DFT results

ZnYAgCa [P4mm, #99] by GGA-PBEsol → lowest optical-branch frequency at the BZ center (negative for an imaginary mode) 91.15 1/cm, ab-plane electron-phonon resistivity at room temperature 27.68 μΩ cm, phonon contribution to the c-axis resistivity at room temperature 40.12 μΩ cm, electron-phonon coupling constant λ 0.340, electron MFP at room temperature 5.769 nm
CaMgSe2 [R-3m] by DFT-LDA → electron effective mass m* 0.40 m_0
Sn5Al3Pt4 [P-43m, #215] by PET-OMAD-S (machine-learned potential) → K_0 111 GPa
GaAlMg2As2O2 [Pc, #7] by optPBE-vdW → E_form -1.5 eV/atom
Al2Cu2Pd2TiHf [P-4m2, #115] by PET-MAD-S 1.6 (machine-learned potential) → E_form -0.6 eV/atom
SnGe12Si3 [P3m1], -1.5% biaxial strain in the (0001) plane by r²SCAN (remark: without LO-TO splitting) → highest optical phonon frequency at Γ 403 1/cm
Ca2C [Fm-3m] by r²SCAN → average volume per atom 20 Å3/atom
Cd4SSe3 [Pmn21], at 1.5 GPa by Stillinger-Weber (force field) → lowest optical-branch frequency at the BZ center (negative for an imaginary mode) 77.31 1/cm
CoPt2Mg [C2/m, #12] by MACE-MPA-0 (machine-learned potential) → average volume per atom 15 Å3/atom
HfTlKF6 [P312, #149] by GGA-PBEsol → stiffness matrix element C33 15.52 GPa, stiffness matrix element C44 6.69 GPa, Poisson's ratio (Voigt–Reuss–Hill average) 0.327, longitudinal wave speed c_L in a polycrystal 2.355 km/s, isotropic aggregate V_S 1.194 km/s, Debye temperature from elastic wave velocities 146.3 K
TiZr3O8 [P-43m, #215] by MACE-MPA-0 (machine-learned potential) → average volume per atom 11 Å3/atom
Au3Nb [P4/mmm, #123] by r²SCAN → density of states N(E) averaged over approximately E_F ± 0.2 eV 0.545 states/eV per atom, Fermi velocity averaged over the Fermi surface 6.201 10⁵ m/s
Si5C [Imm2] by DFT-LDA → average volume per atom 16 Å3/atom
ZrSi2O6 [P-31m] by OFR2 → calculated minimum direct band gap 4.008 eV
Zr3Sr2BaO9 [P4/mmm, #123] by MACE-MPA-0+D3(BJ) (machine-learned potential) → lowest optical-branch frequency at the BZ center (negative for an imaginary mode) -66.39 1/cm
ZnMgTe2 [Pmn2_1, #31] by r²SCAN → ρ 4.597 g/cm3, average nearest-neighbor distance 2.688 angstrom, a-axis length 4.426 angstrom, b-axis length 7.755 angstrom, c lattice constant 7.258 angstrom, average Zn-site bond length (4 nearest neighbors) 2.672 angstrom
Al2InBN4 [P-42m, #111], at 10 GPa by r²SCAN (remark: without LO-TO splitting) → highest optical phonon frequency at Γ 795 1/cm
Cd6HgS6Se [R3m] by HSE → lowest optical-branch frequency at the BZ center (negative for an imaginary mode) 20.32 1/cm
SnY2CaC [P4/mmm, #123] by DFT-LDA → average volume per atom 22 Å3/atom
Rh2ZrHf3 [P4/mmm, #123] by vdW-DF2 → average volume per atom 20 Å3/atom
monoclinic Ga2O3, +3% biaxial strain in the (010) plane by GFN1-xTB (tight binding) → average volume per atom 12 Å3/atom; vs lab value: unstrained Ga2O3 (C2/m): volume 10.44 Å³/atom (273 K, diffraction)
Bi2Sb2SeSTe4 [P2/m, #10] by r²SCAN+D4 → calculated minimum direct band gap 0.340 eV
MnCaSi2O6 [R-3, #148], -3% uniaxial strain along [11-20], other dimensions held by PBEsol+DMFT → largest lasting magnetic moment of any d shell in the paramagnetic regime 4.860 Bohr magnetons, largest instantaneous d-shell magnetic moment 4.874 Bohr magnetons
PdAuAgIn [I-4m2] by SevenNet-0 (machine-learned potential) → E_form -0.3 eV/atom
Zr3Zn [P-6m2, #187] by HISS+SOC → calculated band gap 0.0 eV
ZnHg4Se4Te [Imm2, #44] by MACE-MPA-0 (machine-learned potential) → lowest optical-branch frequency at the BZ center (negative for an imaginary mode) 15.42 1/cm
Al2AuAgO4 [P-6m2, #187], at 10 GPa by sX-LDA → calculated band gap 1.7 eV
FeB [Cmcm, #63] by BEEF-vdW (remark: without LO-TO splitting) → highest optical phonon frequency at Γ 778 1/cm
cubic GaN by WC → calculated minimum direct band gap 1.660 eV; vs lab value: band gap 3.3 eV (zincblende, 0 K, direct)
PbHg4S3Se2 [C2/m] by GGA-PBEsol → E_form -0.2 eV/atom
YLaCa2 [P4mm, #99] by HSE → calculated band gap 0.0 eV
Be4KSb3 [P4/mmm, #123] by HSE → Debye temperature from elastic wave velocities 227.2 K